MnCuGa in P-6m2, hexagonal was studied in GGA-PBEsol, where its lowest optical phonon at the zone centre (negative if imaginary) equals 60.59 cm⁻¹. Arsenic substituting for aluminum (next to 9 Al and 5 Ru) in Ru2Al3 in I4/mmm, tetragonal (1 in 27) was studied in GGA-PBEsol, where its substitution energy equals 0.29 eV. The (100) surface of K2NiF4-type Ca2SiO4 in I4/mmm (7.1 Å film) was studied in HSE, where its computed band gap equals 3.77 eV. Within r²SCAN, niobium substituting for tantalum in 2H-tantalum diselenide (1 in 8) (remark: doubtful: it includes the strain energy of another functional's geometry) is found to have a substitution energy of -0.29 eV. As measured, Fe3Pd (Pm-3m) has a = 3.818 Å (diffraction). L12 Fe3Pd in Pm-3m, cubic was studied in GGA-PBEsol, where its lattice constant a equals 3.667 Å, its density equals 9.229 g/cm³, its mean distance to the nearest neighbour equals 2.593 Å and its mean distance from Pd to its 12 nearest neighbours equals 2.593 Å. Within DFT-LDA, a neutral missing silicon atom (site 1 of 7) in Si13C in Imm2, orthorhombic (28-atom cell, C-rich) (remark: doubtful: it includes the strain energy of another functional's geometry) is found to have a formation energy of 2.63 eV. Within r²SCAN, a neutral missing magnesium atom (6-fold site) in Mg4TiSiO8 in C2/m, monoclinic (28-atom cell, from the pure elements) is found to have a formation energy of 9.05 eV. A neutral missing boron atom (site 3 of 3) in TiTaB3 in Cmcm, orthorhombic (50-atom cell, from the pure elements) was studied in r²SCAN+SOC (remark: doubtful: it includes the strain energy of another functional's geometry), where its formation energy equals 3.05 eV.